1. rhombohedral In$_5$Ga$_2$Sb$_3$As$_4$ (R3m): r²SCAN+D3(BJ) atomic volume 29.2 Å³ per atom
2. Ca2Au2AsP (Cm): PET-OMAD-S (machine-learned potential) atomic volume 21.3 Å³ per atom
3. orthorhombic Ti$_4$Pt$_4$Sn$_3$Si (Pmm2): PET-OMat-S (machine-learned potential) atomic volume 19.4 Å³ per atom
4. tetragonal Al$_4$PAs$_2$Sb (P$\bar{4}$2m): SCAN+rVV10 atomic volume 23.6 Å³ per atom
5. hexagonal CoCN$_2$ (P6$_3$/mmc), -2% biaxial strain parallel to (0001): optB86b-vdW atomic volume 8.5 Å³ per atom
6. tetragonal Hf$_2$Ge (I4/mcm), ε_[100] = +4.5%, uniaxial: rev-vdW-DF2 atomic volume 19.5 Å³ per atom
7. rhombohedral ZrN (R3m): optB88-vdW atomic volume 12.4 Å³ per atom; vs measured: ZrN (Fm-3m): volume 11.99 Å³/atom (diffraction)
8. rhombohedral AgRhSe$_2$ (R3m): HSE06 atomic volume 20.7 Å³ per atom